Crystal  Space group  Case  Method  Remark  Result  observed
Lu<sub>2</sub>YLa<sub>3</sub>O<sub>9</sub>  No. 156  -  GGA-PBEsol  doubtful  hole effective mass (harmonic mean over directions) 3.395 m0  -
Hg<sub>2</sub>CdMgS<sub>4</sub>  No. 99  -  PET-MAD-S 1.6 (machine-learned potential)  -  lowest ω<sub>opt</sub>(Γ) (< 0 if imaginary) 36.68 1/cm  -
TiSnBr<sub>6</sub>  No. 225  -  SevenNet-0 (machine-learned potential)  -  lowest ω<sub>opt</sub>(Γ) (< 0 if imaginary) -57.26 1/cm  -
InCaF<sub>6</sub>  No. 225  -  r²SCAN  -  formation energy from the elements -2.8 eV atom⁻¹  -
C<sub>2</sub>H<sub>4</sub>N<sub>2</sub>O<sub>2</sub>  No. 14  pressurized to 3 GPa  DFT-LDA  -  calculated bandgap 3.5 eV  -
Sr3HfSnO7  I4mm  -  MACE-MPA-0+D3(BJ) (machine-learned potential)  -  bulk modulus B 138 GPa  -
Ca3Zn3Hg  Imm2  -  WC  -  calculated bandgap 0.0 eV  -
AlGa<sub>4</sub>BP<sub>6</sub>  No. 156  -  MGGAC  -  electron effective mass m* 0.24 m0  -
RbRuS2  C2/c  at 1.5 GPa  GGA-PBEsol  doubtful: the average over energy may be far from the value at the Fermi level itself, and can even change the other way  average DOS within approximately ±0.2 eV of the Fermi level 0.595 states/eV per atom  -
C2H2N6O4  P21/c  -  r²SCAN+D3(BJ)  without LO-TO splitting  maximum zone-center phonon frequency (no LO-TO splitting) 3195 1/cm  -
Ga<sub>3</sub>N<sub>2</sub>As  No. 119  -  PET-OMAD-S (machine-learned potential)  -  stiffness matrix element C44 77.70 GPa; Poisson's ratio (Voigt–Reuss–Hill average) 0.316; empirically estimated Vickers hardness 7.812 GPa; polycrystalline longitudinal elastic wave velocity v<sub>l</sub> 5.686 km/s; polycrystalline shear wave velocity 2.951 km/s; θ<sub>D</sub> from the mean sound velocity 402.9 K  -
Rh<sub>6</sub>ZrHf<sub>3</sub>Y<sub>2</sub>  No. 107  -  GGA-PBEsol  -  average DOS within approximately ±0.4 eV of the Fermi level 0.784 states/eV per atom  -
GaCo<sub>4</sub>  No. 87  (001) biaxial strain, ε = -3.6%  r²SCAN  -  average DOS within approximately ±0.2 eV of the Fermi level 0.646 states/eV per atom; spin polarization around the Fermi energy -53.77 %; highest spin moment of any atom 1.748 μ_B  -
K2LaNb5O15  P4/mbm  -  HSE  -  calculated minimum direct energy gap 3.708 eV; hole effective mass (harmonic mean over directions) 2.019 m0  -
C<sub>10</sub>H<sub>8</sub>As<sub>3</sub>O<sub>6</sub>Nb  No. 5  -  HISS  -  calculated bandgap 2.7 eV  -
C<sub>5</sub>H<sub>5</sub>BrClN  No. 29  -  rVV10  -  volume per atom 12 Å^3/atom  volume = 12.89 Å³/atom (297 K, diffraction)
Bi<sub>4</sub>Ba<sub>5</sub>  No. 64  pressurized to 1 GPa  HSE  -  calculated minimum direct energy gap 0.847 eV  -
Hf<sub>3</sub>ZrSe<sub>8</sub>  No. 166  -  N12  -  electron effective mass m* 0.38 m0  -
ZnN<sub>6</sub>  No. 5  -  DD-r²SCANH  -  calculated minimum direct energy gap 6.906 eV  -
γ-Si3N4  Fd-3m  -0.8% uniaxial strain along [110]  r²SCAN  doubtful: the differences between the cells may be largely numerical noise or rounding  electron effective mass m* 0.38 m0  Si3N4 (amorphous): electron mass = 0.5 m_e (film, approximate value)
CoCuAl  I4mm  -  AM05+SOC  -  calculated bandgap 0.0 eV  -
NiPtCo<sub>2</sub>  No. 51  pressurized to 4 GPa  MACE-MPA-0 (machine-learned potential)  -  volume per atom 12 Å^3/atom  -
Ni<sub>2</sub>YC<sub>2</sub>  No. 70  -  GGA-PBEsol  -  formation energy from the elements -0.1 eV atom⁻¹  -
Ag7Cd  Fm-3m  -  SCAN+rVV10  -  average DOS within approximately ±0.2 eV of the Fermi level 0.272 states/eV per atom  -
Zn<sub>2</sub>AuLaSi  No. 44  -  PET-MAD-S 1.6 (machine-learned potential)  -  lowest ω<sub>opt</sub>(Γ) (< 0 if imaginary) 61.85 1/cm  -
Sn<sub>2</sub>MgPbSeS<sub>3</sub>  No. 8  -  PET-OMat-S (machine-learned potential)  -  bulk modulus B 36 GPa  -
WTi  No. 131  -  EAM (force field)  -  volume per atom 17 Å^3/atom  -
Zn<sub>5</sub>MgS<sub>5</sub>Se  No. 156  -  HSE  doubtful: it includes the strain energy of another functional's geometry  formation energy from the elements -1.0 eV atom⁻¹  -
MoB<sub>3</sub>  No. 166  -  GGA-PBEsol  -  volume per atom 8 Å^3/atom  -
C<sub>16</sub>H<sub>24</sub>Cl<sub>2</sub>N<sub>2</sub>O<sub>4</sub>  No. 2  (001) biaxial strain, ε = -2%  HISS  -  calculated minimum direct energy gap 2.962 eV  -
Sn2PtS6  C2/m  -0.5% biaxial strain in the (001) plane  DD-r²SCANH  -  calculated bandgap 2.4 eV  -
Na<sub>4</sub>C<sub>4</sub>P<sub>3</sub>N  No. 42  ordered variant in C2  MACE-MPA-0 (machine-learned potential)  doubtful: it relaxed to a cell whose proportions differ from the given one's by over 8%  ΔE relative to the Fmm2 configuration -0.091 meV/atom  -